Crystal & Symmetry & System & Method & Remark & Result & experimental value \\
\hline
Sc$_{2}$SbO & Pmmn, no. 59 & - & r2SCAN meta-GGA & - & G 34 GPa; Young modulus 93 GPa & - \\
Y$_{4}$Te$_{7}$ & P$\bar{4}$2m, no. 111 & - & r2SCAN+rVV10 & - & E$_{f}$ -1.50 eV atom⁻¹ & - \\
LaCuOSe & P4/nmm & - & r2SCAN meta-GGA & - & G 33 GPa; Young modulus 88 GPa & - \\
W2O3I4 & C2/m & - & r2SCAN+D4 & - & average volume per atom 26.8 Å^3/atom & - \\
ScIn$_{2}$Te$_{4}$ & R$\bar{3}$m, no. 166 & - & r2SCAN+rVV10 & - & mass per unit volume 5.49 g/cm3; signed distance to the hull of all other phases (positive above) 79 meV/atom; energy of cohesion 3.50 eV atom⁻¹; DOS at the Fermi level 0.49 per eV per atom & - \\
Zn$_{4}$BeS$_{5}$ & I$\bar{4}$m2, no. 119 & - & Boltzmann equation in the hybrid HSE06 & - & proportion of lattice thermal conductivity due to interband phonon tunnelling at room temperature (Boltzmann transport, HSE06) 0.79 %; highest-to-lowest directional ratio of lattice thermal conductivity κ$_{l}$ at room temperature obtained by solving the BTE with HSE06 1.36; min. principal κ$_{L}$ (300 K, BTE, HSE06) 15.47 W/(m K); mean phonon Γ/ω (HSE06, 300 K) 1.3 %; direction-averaged lattice thermal conductivity κ$_{lat}$ at room temperature from the HSE06 phonon BTE 19.22 W/(m K) & - \\
Nd$_{3}$FeO$_{6}$ & Cmc2$_{1}$, no. 36 & - & r2SCAN+U & without scattering by spins & a-axis lattice thermal conductivity κ$_{lat}$ at 600 K (r2SCAN+U, phonon BTE) 2.23 W/(m K); r2SCAN+U phonon thermal conductivity in the b direction at 600 K from the Boltzmann transport equation 2.00 W/(m K); r²SCAN+U Boltzmann transport lattice thermal conductivity κ$_{lat}$ along [001] at 600 K 2.87 W/(m K); largest principal value of the r2SCAN+U BTE lattice thermal conductivity tensor at 600 K 2.87 W/(m K); directionally averaged isotopically pure lattice thermal conductivity κ$_{lat}$ at 600 K from the Boltzmann transport equation with r²SCAN+U 2.37 W/(m K) & - \\
In$_{2}$V$_{2}$O$_{7}$ & C2/m, no. 12 & - & r2SCAN+U+rVV10 & the magnetic order is undecided & net magnetic moment μ 0.18 μB/atom & - \\
Li$_{2}$Zn$_{3}$F$_{8}$ & C2/m, no. 12 & - & HSE06 hybrid DFT & - & theoretical E$_{g}$ 6.85 eV & - \\
wolframite nickel tungstate & - & - & r2SCAN+U, quasi-harmonic to first order & - & orientation-averaged CLTE at room temperature calculated with r²SCAN+U 6.9 ppm/°C; linear expansion coefficient α averaged over 300–1000 K using r2SCAN with a Hubbard U correction 8.2 ppm/°C; mode-averaged Gruneisen parameter ⟨γ⟩ at room temperature calculated with r²SCAN+U 1.24; isochoric thermal pressure coefficient γ$_{V}$ at room temperature from r2SCAN with a Hubbard U correction 3.50 MPa/K & - \\
ordered AgIn$_{0.5}$Al$_{0.5}$Se$_{2}$ & I$\bar{4}$, no. 82 & temperature: 600, bands: hse06, carriers: holes, doping: 19 & phonons at Γ and the response to a field (r2SCAN+rVV10) & - & ε$_{s}$ (AMSET input) 9.6; effective polar optical phonon energy 24 meV & - \\
GdPt3 & Pm-3m & (221) surface & r2SCAN meta-GGA & - & WF 4.18 eV & - \\
Na$_{6}$FeO$_{4}$ & Cmc2$_{1}$, no. 36 & - & r2SCAN+U & - & bulk modulus B$_{0}$ 59 GPa & - \\
AgHgSbSe$_{2}$ & P2$_{1}$/m, no. 11 & (011) face & r2SCAN+rVV10 & perhaps lowered by a distortion & specific surface energy 0.28 J/m^2 & - \\
Ba$_{2}$ThS$_{6}$ & P4$_{2}$/nmc, no. 137 & - & r2SCAN+rVV10 & - & E$_{f}$ -1.95 eV atom⁻¹ & - \\
AlTe (aluminum monotelluride) & P6$_{3}$/mmc, no. 194 & - & perturbation theory (r2SCAN) & - & high-frequency dielectric constant used as input to AMSET 7.1 & - \\
Ag$_{5}$Al$_{2}$ & C2/c, no. 15 & - & r2SCAN meta-GGA & - & average volume per atom 16.6 Å^3/atom & - \\
GaAl$_{2}$N$_{3}$ & Cm, no. 8 & - & HSE06 hybrid DFT & - & theoretical minimum direct band gap 4.68 eV & GaAl2N3 (alloy, P63mc): band gap 4.87 eV (film, optical transmittance and reflectance) \\
GeV$_{2}$O$_{7}$ & Pa$\bar{3}$, no. 205 & - & r2SCAN meta-GGA & - & average volume per atom 14.6 Å^3/atom & - \\
Th$_{2}$Se$_{3}$ (thorium sesquiselenide) & Pnma, no. 62 & - & r2SCAN+rVV10 & the magnetic order is undecided & net magnetic moment μ 0.06 μB/atom & - \\
pyroxene-type BiGaO$_{3}$ & - & - & r2SCAN meta-GGA & - & ε$_{∞}$ (r2SCAN) 4.77 & - \\
Fe$_{3}$Zn$_{10}$ & Fmm2, no. 42 & - & r2SCAN+DMFT at 600 K with a fixed double counting & - & resistivity change with the assumed scattering rate scaled by 0.1 4 %; paramagnetic-state electron thermal conductivity at 600 K from dynamical mean-field theory 8.0 W/(m K) & - \\
Hf$_{3}$MoZn$_{2}$ & Cmmm, no. 65 & (021) face & r2SCAN meta-GGA & - & specific surface energy 2.05 J/m^2 & - \\
Bi$_{16}$Se$_{3}$ & R$\bar{3}$m, no. 166 & - & r2SCAN+rVV10 & - & E$_{f}$ -0.11 eV atom⁻¹ & - \\